formula, symmetry, system, experiment, method, remark, result
monoclinic YSc₄In₃N₈, P2/m, "P substitutional on N (next to 4 In and 2 Sc), 1 in 16", -, GW (G0W0 from r2SCAN), -, calculated widest gap near the Fermi level 1.735 eV; calculated gap between filled and empty levels 1.735 eV
orthorhombic ordered Mg₁.₇₅Cd₀.₂₅GeO₄, Cmm2, close pair, -, hybrid DFT (HSE06), -, calculated widest gap near the Fermi level 4.458 eV; calculated gap between filled and empty levels 4.458 eV; interaction energy of the pair (negative for attraction) -0.082 eV
triclinic ScAgH₄Cr₂O₁₀, P1̄, "neutral O vacancy (site 3 of 5), 36-atom cell", -, hybrid DFT (HSE06), doubtful, calculated widest gap near the Fermi level 2.208 eV
trigonal Ca₄Mg₃H₁₄, P31m, "neutral antisite Mg on the Ca sublattice (site 2 of 2), 63-atom cell", -, hybrid DFT (HSE06), -, calculated widest gap near the Fermi level 4.153 eV; calculated gap between filled and empty levels 4.153 eV
monoclinic Mg₂CdSe₃, Cc, "I substitutional on Se (site 2 of 3), 1 in 18", -, DFT (PBEsol), -, calculated widest gap near the Fermi level 1.719 eV; calculated gap between filled and empty levels 0.000 eV
2H-MoSe₂, -, "Zr substitutional on Mo, 1 in 8", "undoped MoSe2 (P63/mmc): band gap 1.09 eV (indirect, bulk)", HSE06+D3(BJ), -, calculated widest gap near the Fermi level 0.791 eV; calculated gap between filled and empty levels 0.000 eV
monoclinic La₂Zr₂GeO₉, C2/m, "S substitutional on O (site 7 of 7), 1 in 18", -, hybrid DFT (HSE06), -, calculated widest gap near the Fermi level 4.933 eV; calculated gap between filled and empty levels 4.933 eV
Rb6AlSb3, P21/m, -, -, DFT (r2SCAN), -, calculated widest gap near the Fermi level 0.708 eV; calculated gap between filled and empty levels 0.708 eV
rhombohedral BaSb₂B₂O₇, R32, "Al substitutional on B, 1 in 6", -, hybrid DFT (HSE06), doubtful: the cell isn't fully relaxed, calculated widest gap near the Fermi level 3.739 eV; calculated gap between filled and empty levels 3.739 eV
orthorhombic ordered Ga₀.₅Al₀.₅P₀.₂₅As₀.₇₅, Pmm2, "neutral Ga vacancy (next to 2 As and 2 P), 32-atom cell", -, HSEsol, -, calculated widest gap near the Fermi level 1.105 eV; calculated gap between filled and empty levels 0.000 eV; largest spin moment on one atom 0.229 μB
CsLaTe2, R3m, "Bi substituting for Te (site 1 of 2), 1 in 14", -, BLYP, -, calculated widest gap near the Fermi level 1.362 eV; calculated gap between filled and empty levels 0.000 eV
calciotantite (CaTa₄O₁₁), -, "Hf substitutional on Ta (site 2 of 2), 1 in 8", undoped CaTa4O11 (P6322): band gap 4.5 eV (optical transmission), hybrid DFT (HSE06), -, calculated widest gap near the Fermi level 3.016 eV; calculated gap between filled and empty levels 1.926 eV; net spin moment of the cell 1 μB; largest spin moment on one atom 0.441 μB
triclinic ordered Ge₃.₅Si₃.₅C, P1, -, -, PBE0, -, calculated widest gap near the Fermi level 0.316 eV; calculated gap between filled and empty levels 0.316 eV
rhombohedral perovskite BiAlO₃, -, -, -, TASK, -, calculated widest gap near the Fermi level 4.317 eV; calculated gap between filled and empty levels 4.317 eV
HgZn3Te4, Pm, "neutral Zn vacancy (site 2 of 3), 32-atom cell", -, hybrid DFT (HSE06), -, calculated widest gap near the Fermi level 1.397 eV; calculated gap between filled and empty levels 0.000 eV
HfZr3Se8, R-3m, -, -, DD-PBE0, -, calculated widest gap near the Fermi level 0.757 eV; calculated gap between filled and empty levels 0.757 eV